Calculated properties

| crystal | space group | system | functional | remark | result | observed |
|---|---|---|---|---|---|---|
| MnMoIr6 | P-6m2 | spins parallel | rev-vdW-DF2 | - | largest spin moment on one atom 2.571 μB | - |
| hexagonal Pt$_{2}$Si | P6$_{3}$/mmc, hexagonal | - | r²SCAN | - | volume 15 Å³ per atom | Pt2Si (I4/mmm): volume 15.49 Å³/atom (diffraction) |
| triclinic C$_{20}$H$_{20}$F$_{6}$O$_{4}$PS$_{12}$ | P$\bar{1}$, triclinic | uniaxial [010] strain of +1.5% | rVV10 | - | volume 12 Å³ per atom | unstrained C20H20F6O4PS12 (P-1): volume 12.20 Å³/atom (293 K, diffraction) |
| rhombohedral InBO$_{3}$ | R$\bar{3}$c, rhombohedral | keeping the FeBO$_{3}$ lattice | TPSS | - | hole mass (harmonic mean over directions) 1.318 m_e | - |
| Y4Ta2O11 | P-1 | - | r²SCAN | - | density 6.922 g/cm³; mean distance to the nearest neighbour 2.062 Å; lattice constant a 6.352 Å; lattice constant b 7.375 Å; lattice constant c 9.151 Å; mean distance from the Y site to its first shell of neighbours 2.309 Å | - |
| monoclinic K$_{2}$PbCl$_{4}$ | C2/m, monoclinic | - | WC | without LO-TO splitting | highest zone-center phonon 224 cm⁻¹ | - |
| tetragonal Mg$_{2}$GdAg | I4/mmm, tetragonal | under 1.5 GPa pressure | PBEsol+U | - | density of states within about 0.4 eV of the Fermi level 0.466 states/eV per atom; largest spin moment on one atom 7.055 μB | - |
| Y4IrNi3 | I4/mmm | - | GGA-PBEsol | - | volume 19 Å³ per atom | - |